DFT-PBEsol predicts that cubic strontium hafnium zirconium oxide Sr2HfZrO6 (Fm-3m, no. 225) has a volume of 13.9 Å³/atom.

PET-OMat-S (machine-learned potential) predicts that trigonal magnesium mercury zinc sulfide MgHgZn2S4 (P3m1, no. 156) (under biaxial strain of -1.2% in the (0001) plane) has a volume of 22.2 Å³/atom.

LAK gives rhombohedral Ag-Cu-Al compound AgCu3Al (R3m, no. 160) (remark: doubtful: it includes the strain energy of another functional's geometry) a formation energy of 0.03 eV/atom.

HSE06@PBE predicts that monoclinic gallium aluminum antimonide Ga2Al3Sb5 (Cm, no. 8) has a calculated smallest direct gap of 1.188 eV.

DFT-PBEsol gives trigonal indium gallium phosphide InGa2P3 (P3m1, no. 156) (under biaxial strain of +0.5% in the (0001) plane) (remark: without LO-TO splitting) a highest zone-center phonon of 367 cm-1.

DFT-PBE predicts that orthorhombic magnesium cadmium oxide MgCd2O3 (Imm2, no. 44) has a density of 5.391 g/cm³, a mean distance to the nearest neighbour of 2.071 Å, a lattice constant a of 3.475 Å, a lattice constant b of 10.55 Å, a lattice constant c of 4.995 Å and a mean distance from the Cd site to its 4 nearest neighbours of 2.229 Å.

TPSS gives PbSrTi2O6 (Amm2) (remark: doubtful) a hole mass (harmonic mean over directions) of 1.394 m_e.

DFT (LDA) gives trigonal Al3As2P (P3m1, no. 156) a volume of 21.6 Å³/atom.

DFT-PBEsol gives a sheet of GeTe a mean in-plane Young's modulus of the sheet of 49.71 N/m.

PW91 gives cubic Ge2O6ScTa (Fm-3m, no. 225) (remark: doubtful) a hole mass (harmonic mean over directions) of 1.618 m_e.

RPBE gives fluorite-type PtGa2 (Fm-3m) a formation energy of -0.57 eV/atom.

DFT-PBE predicts that cubic Cl3CsHg (uniaxial strain ∥ [110]: -0.75%) has a density of 4.645 g/cm³, a mean distance to the nearest neighbour of 2.916 Å, a shortest distance from Hg to its first shell of neighbours of 2.695 Å, a longest distance from Hg to its first shell of neighbours of 2.707 Å and a mean transverse strain of 0.282 %.

SevenNet-0 (machine-learned potential) gives HfNiGeSi (Pmn21) (-1.2% biaxial strain in the (010) plane) (remark: doubtful: it relaxed to a cell whose proportions differ from the given one's by over 8%) an energy relative to the unstrained cell of 2.072 meV/atom and a mean in-plane stress, positive in tension of -1.705 GPa.

DFT-PBE gives orthorhombic Ag-Al-Bi compound Ag6AlBi (Pmm2, no. 25) a density of 9.515 g/cm³, a mean distance to the nearest neighbour of 2.891 Å, a lattice constant a of 4.725 Å, a lattice constant b of 6.457 Å, a lattice constant c of 5.051 Å and a mean distance from the Al site to its 12 nearest neighbours of 2.949 Å.

HSE06@PBE gives orthorhombic tridymite (O2Si) (C222_1, no. 20) (uniaxial strain ∥ [001]: +2%) a calculated smallest direct gap of 7.318 eV. Measurements on unstrained O2Si (P42/mnm) find an optical gap of 8.75 eV (single crystal, 290 K, optical absorption threshold).

DFT-PBE gives SnTiWTe6 (Cm) a density of states within about 0.2 eV of the Fermi level of 0.506 states/eV per atom.

DFT (r2SCAN) predicts that rhombohedral sodium manganese vanadium oxide Na2Mn3VO8 (R-3m, no. 166) has a density of states within about 0.4 eV of the Fermi level of 0.323 states/eV per atom, a spin polarisation near the Fermi level of 84.43 % and a largest spin moment on one atom of 3.346 μB.

SCAN gives rhombohedral indium gallium oxide In3GaO6 (R3, no. 146) (under biaxial strain of -0.8% in the (0001) plane) an electron effective mass of 0.20 m_e.

AM05 gives zinc-blende InP (F-43m, no. 216) a bulk modulus of 65 GPa. As measured, InP (F-43m) has a bulk modulus of 71.1 GPa.

DFT-PBE predicts that KAgBr3 (R3c) has a volume of 31.1 Å³/atom.

PET-OMat-S (machine-learned potential) gives Pd3Au3Sn2 (R-3m) a lowest optical phonon at the zone centre (negative if imaginary) of 26.87 cm⁻¹.

GLLB-SC predicts that rhombohedral magnesium cadmium telluride MgCdTe2 (R3m, no. 160) (+1.5% biaxial strain parallel to (0001), zero out-of-plane strain) has an electron effective mass of 0.14 m_e.

DFT-PBEsol predicts that trigonal O8SiSn2Ti (P3m1, no. 156) has a lattice constant a of 5.875 Å, a lattice constant c of 9.763 Å, a density of 2.511 g/cm³ and a mean distance to the nearest neighbour of 1.738 Å.

DFT-PBEsol gives trigonal CrPSbTi (P3m1, no. 156) (under 2 GPa) a density of states within about 0.2 eV of the Fermi level of 0.728 states/eV per atom, a mean Fermi velocity of 2.511 10⁵ m/s, a spin polarisation near the Fermi level of 34.20 % and a largest spin moment on one atom of 2.191 μB.

MACE-MPA-0 (machine-learned potential) predicts that cubic Ir-In-Ga compound Ir4In5Ga3 (P-43m, no. 215) has a lowest optical phonon at the zone centre (negative if imaginary) of 42.55 cm⁻¹.

rSCAN predicts that trigonal BP2Sb (P3m1, no. 156) (under 3 GPa) has a density of states within about 0.4 eV of the Fermi level of 0.263 states/eV per atom.

DFT-PBE predicts that a sheet of In3GaS4 (+1% biaxial strain in its plane) (remark: doubtful) has an electron affinity of 4.52 eV.

revPBE gives Hf2GeSiO8 (I-4m2) (on the lattice of Hf2SnSiO8) a calculated smallest direct gap of 4.402 eV.

DFT (r2SCAN) predicts that orthorhombic Lu-V-Hg compound LuVHg (Fmm2, no. 42) (under biaxial strain of -3% in the (010) plane) has a calculated band gap of 0.21 eV.

MACE-MPA-0+D3(BJ) (machine-learned potential) gives rhombohedral In2SeTe (R3m, no. 160) a shear modulus (Hill average) of 11.76 GPa, a Young's modulus (Hill average) of 30.45 GPa, an elastic constant C11 of 51.25 GPa, an elastic constant C12 of 18.42 GPa, an elastic constant C13 of 12.08 GPa and an elastic constant C33 of 38.25 GPa.

DFT (LDA) gives α-GeSe (Pnma, no. 62) a shear modulus (Hill average) of 24.99 GPa, a Young's modulus (Hill average) of 62.14 GPa and a Poisson's ratio (Hill average) of 0.243.

DFT-PBEsol gives MnSeO4 (Cmcm) (spins ferromagnetic) (remark: doubtful: the gap is so narrow that the bands may be crossed or inverted) a calculated band gap of 0.03 eV.